Calculations on B3LiN6Sr4 in Im-3m with PBEsol yield a cell volume per atom of 14.5 A^3/atom. Measurements on B3LiN6Sr4 (Im-3m) find a volume of 14.80 Å³/atom (diffraction).
With HSE06, we obtain for t-hafnium oxide (-1% [110] uniaxial strain) a computed bandgap energy of 6.32 eV. Measurements on unstrained HfO2 (amorphous) find a band gap of 5.7 eV (electron energy loss spectroscopy).